Simulation summary

1. Z phase (CrNbN): DFT-r2SCAN unit cell dimension a 3.005 angstrom, cell length c 7.366 angstrom; vs measured: a = 3.037, c = 7.391 Å (Z-phase)
2. PdTl2FBr3 in Amm2, No. 38: r²SCAN+rVV10 unit cell dimension a 4.049 angstrom, unit-cell parameter b 8.914 angstrom, cell length c 10.90 angstrom
3. melilite-type CoBa2Si2O7, Ni_Co defect, substitution level 1/4: DFT-r2SCAN unit cell dimension a 8.237 angstrom, cell length c 5.399 angstrom, volume change per atom -0.057 %
4. NiWO4 in P2/c, In substituting for Ni, 1 in 4: DFT-r2SCAN (remark: not the ground state) unit cell dimension a 4.669 angstrom, unit-cell parameter b 5.694 angstrom, cell length c 4.964 angstrom, average distance from the impurity site to the 6 nearest atoms 2.133 angstrom, volume change per atom 3.754 %
5. TaLaBa2O6 in R-3, No. 148, Ca_Ba defect, substitution level 1/8: DFT-HSE06 unit cell dimension a 6.115 angstrom, cell length c 14.74 angstrom, average distance from the impurity site to the 3 nearest atoms 2.457 angstrom, volume change per atom -1.183 %
6. Ni6Sc2Si in P-3m1, No. 164: DFT-r2SCAN unit cell dimension a 5.003 angstrom, cell length c 5.316 angstrom, ρ_calc 6.776 g/cm³, average nearest-neighbor distance 2.354 angstrom, shortest nearest-neighbor distance 2.270 angstrom
7. SnMo2WS8 in P-6m2, No. 187, Se_S defect (site 1 of 4), substitution level 1/24: r²SCAN+D3(BJ) unit cell dimension a 3.277 angstrom, cell length c 24.64 angstrom, average distance from the impurity site to the 3 nearest atoms 2.547 angstrom, volume change per atom 0.628 %
8. U3Si2C2 in I4/mmm, No. 139: DFT-PBEsol unit cell dimension a 3.607 angstrom, cell length c 16.51 angstrom; vs measured: a = 3.574, c = 18.882 Å (single crystal, X-ray diffraction)
9. TlKCl2 in P4/mmm, No. 123, Sr_K defect, substitution level 1/8: DFT-r2SCAN unit cell dimension a 5.442 angstrom, cell length c 3.739 angstrom, average distance from the impurity site to the 8 nearest atoms 3.118 angstrom, volume change per atom 0.533 %
10. RuMnSe2 in P-4m2, No. 115: rVV10 unit cell dimension a 3.823 angstrom, cell length c 5.675 angstrom, ρ_calc 6.284 g/cm³, average nearest-neighbor distance 2.468 angstrom, average layer-to-layer distance 5.675 angstrom
11. anti-NiAs-type niobium mononitride, Pb_Nb defect, substitution level 1/18: DFT-r2SCAN unit cell dimension a 2.997 angstrom, cell length c 5.619 angstrom, average distance from the impurity site to the 6 nearest atoms 2.440 angstrom, volume change per atom 2.539 %
12. In2Cs4S5 in P-1, No. 2: DFT-r2SCAN unit cell dimension a 7.896 angstrom, unit-cell parameter b 9.826 angstrom, cell length c 11.24 angstrom; vs measured: a = 9.687, b = 11.155, c = 7.788 Å (single crystal, 123 K, single-crystal X-ray diffraction, on the paper's own axes)
13. V3NbTa2N6 in P-6, No. 174: DFT-r2SCAN unit cell dimension a 5.058 angstrom, cell length c 5.659 angstrom
14. ramsdellite titania in Pnma, No. 62, Se_O defect (site 1 of 2), substitution level 1/16: DFT-r2SCAN unit cell dimension a 9.528 angstrom, unit-cell parameter b 2.985 angstrom, cell length c 5.172 angstrom, average distance from the impurity site to the 3 nearest atoms 2.461 angstrom, volume change per atom 8.087 %
15. Ba2As in Pnma: DFT-r2SCAN unit cell dimension a 8.181 angstrom, unit-cell parameter b 5.020 angstrom, cell length c 10.80 angstrom
16. FeRuTaSc in F-43m, No. 216, W_Ta defect, substitution level 1/8: DFT-r2SCAN unit cell dimension a 6.227 angstrom, average distance from the impurity site to the 8 nearest atoms 2.668 angstrom, volume change per atom -0.353 %